Simulation summary

Within r2SCAN meta-GGA, FeP4 (space group P21/c) is found to have an electronic part of the relative permittivity (εel) of 17.37, a lowest optical phonon frequency of 176 cm^-1, a highest zone-centre phonon wavenumber with the longitudinal-optical (LO) correction of 529 cm^-1, a ⟨Z*⟩(Fe) of -4.73 e and a maximum refractive index n over all polarization directions of 4.27.

Within DFT (PBEsol), KTi2N3 (space group P-3m1) is found to have an electronic part of the relative permittivity (εel) of 10.91, a min. optical phonon freq. (Γ point) of 111 cm^-1, a highest zone-centre phonon wavenumber with the longitudinal-optical (LO) correction of 669 cm^-1 and a mean wavenumber of the polar vibrational modes of 204 cm^-1.

Within HSE06 hybrid DFT, rhombohedral Li2TiWO6 (space group R3) is found to have an electronic part of the relative permittivity (εel) of 4.00, a min. optical phonon freq. (Γ point) of 181 cm^-1 and a highest zone-centre phonon wavenumber with the longitudinal-optical (LO) correction of 883 cm^-1.

Within r2SCAN meta-GGA, orthorhombic KIn2F7 (space group Cmmm) is found to have an electronic part of the relative permittivity (εel) of 2.20, a min. optical phonon freq. (Γ point) of 54 cm^-1 and a highest zone-centre phonon wavenumber with the longitudinal-optical (LO) correction of 611 cm^-1.

LiMg2IO6 (space group R3) was studied in r2SCAN meta-GGA, where its electronic part of the relative permittivity (εel) equals 3.09, its min. optical phonon freq. (Γ point) equals 190 cm^-1 and its highest zone-centre phonon wavenumber with the longitudinal-optical (LO) correction equals 779 cm^-1.

orthorhombic Cs2SrCl4 (space group Pbam) was studied in r2SCAN meta-GGA, where its electronic part of the relative permittivity (εel) equals 2.44.

monoclinic NaBeF3 (space group C2/c) was studied in r2SCAN meta-GGA, where its electronic part of the relative permittivity (εel) equals 1.83.

NaTbW2O8 (space group P1) was studied in r2SCAN meta-GGA, where its electronic part of the relative permittivity (εel) equals 4.00, its min. optical phonon freq. (Γ point) equals 80 cm^-1, its highest zone-centre phonon wavenumber with the longitudinal-optical (LO) correction equals 945 cm^-1 and its mean wavenumber of the polar vibrational modes equals 173 cm^-1.

monoclinic HBO2 (space group Cc) was studied in r2SCAN meta-GGA, where its electronic part of the relative permittivity (εel) equals 2.69, its min. optical phonon freq. (Γ point) equals 204 cm^-1 and its highest zone-centre phonon wavenumber with the longitudinal-optical (LO) correction equals 3336 cm^-1.

Within r2SCAN meta-GGA, orthorhombic CaMg2GaN3 (space group Imm2) is found to have an electronic part of the relative permittivity (εel) of 5.17, a min. optical phonon freq. (Γ point) of 159 cm^-1, a highest zone-centre phonon wavenumber with the longitudinal-optical (LO) correction of 734 cm^-1 and a mean wavenumber of the polar vibrational modes of 278 cm^-1.

tetragonal TaNbB2O8 (space group I-4m2) was studied in r2SCAN meta-GGA, where its electronic part of the relative permittivity (εel) equals 5.12, its min. optical phonon freq. (Γ point) equals 156 cm^-1 and its highest zone-centre phonon wavenumber with the longitudinal-optical (LO) correction equals 1154 cm^-1.

Within r2SCAN meta-GGA, RbLu2F7 (space group Cmmm) is found to have an electronic part of the relative permittivity (εel) of 2.16, a min. optical phonon freq. (Γ point) of 56 cm^-1 and a highest zone-centre phonon wavenumber with the longitudinal-optical (LO) correction of 542 cm^-1.

cubic Tl3NbTe4 (space group I-43m) was studied in r2SCAN meta-GGA, where its electronic part of the relative permittivity (εel) equals 9.78.

Within r2SCAN meta-GGA, orthorhombic AgC4N3 (space group Fdd2) is found to have an electronic part of the relative permittivity (εel) of 3.11, a min. optical phonon freq. (Γ point) of 26 cm^-1 and a highest zone-centre phonon wavenumber with the longitudinal-optical (LO) correction of 2303 cm^-1.

Within r2SCAN meta-GGA, monoclinic GaTeI (space group P21/c) is found to have an electronic part of the relative permittivity (εel) of 6.42.

LaZnPO (space group P4/nmm) was studied in r2SCAN meta-GGA, where its electronic part of the relative permittivity (εel) equals 8.19, its min. optical phonon freq. (Γ point) equals 63 cm^-1, its highest zone-centre phonon wavenumber with the longitudinal-optical (LO) correction equals 546 cm^-1 and its mean wavenumber of the polar vibrational modes equals 133 cm^-1.

In experiments on GaPO4 (P3121), the electronic permittivity is 2.57 (optical). Within DFT (PBEsol), alpha-GaPO4 is found to have an electronic part of the relative permittivity (εel) of 2.76, a min. optical phonon freq. (Γ point) of 50 cm^-1 and a highest zone-centre phonon wavenumber with the longitudinal-optical (LO) correction of 1163 cm^-1.

Within r2SCAN meta-GGA, hexagonal BaHSBr (space group P63mc) is found to have an electronic part of the relative permittivity (εel) of 3.16.

tetragonal BeP2O6 (space group I41/a) was studied in r2SCAN meta-GGA, where its electronic part of the relative permittivity (εel) equals 2.15.

RbBiNb2O7 (space group Pmc21) was studied in HSE06 hybrid DFT, where its electronic part of the relative permittivity (εel) equals 4.08, its min. optical phonon freq. (Γ point) equals 40 cm^-1 and its highest zone-centre phonon wavenumber with the longitudinal-optical (LO) correction equals 976 cm^-1.

Measurements on In2Se3 (phase not stated) find an electronic permittivity of 9.53. Within r2SCAN meta-GGA, beta-In2Se3 (space group R-3m) is found to have an electronic part of the relative permittivity (εel) of 9.14, a lowest optical phonon frequency of -74 cm^-1, a highest zone-centre phonon wavenumber with the longitudinal-optical (LO) correction of 212 cm^-1, a maximum refractive index n over all polarization directions of 3.13 and a ⟨Z*⟩(In) of 3.50 e.

PbLaLuS4 (space group Pnma) was studied in r2SCAN meta-GGA, where its electronic part of the relative permittivity (εel) equals 7.28, its min. optical phonon freq. (Γ point) equals 25 cm^-1, its highest zone-centre phonon wavenumber with the longitudinal-optical (LO) correction equals 308 cm^-1 and its mean wavenumber of the polar vibrational modes equals 48 cm^-1.

Cs2Li2ZrPo4 (space group C2/m) was studied in r2SCAN meta-GGA, where its electronic part of the relative permittivity (εel) equals 8.50, its lowest optical phonon frequency equals 29 cm^-1, its highest zone-centre phonon wavenumber with the longitudinal-optical (LO) correction equals 328 cm^-1, its maximum refractive index n over all polarization directions equals 3.41 and its maximum principal value of the zirconium Born effective charge tensor equals 9.65 e.

Within r2SCAN meta-GGA, monoclinic NaAlV2O7 (space group P21/c) is found to have an electronic part of the relative permittivity (εel) of 3.31, a lowest optical phonon frequency of 60 cm^-1, a highest zone-centre phonon wavenumber with the longitudinal-optical (LO) correction of 1049 cm^-1 and a reciprocal effective permittivity for polarons (1/ε∞ − 1/ε0) of 0.193.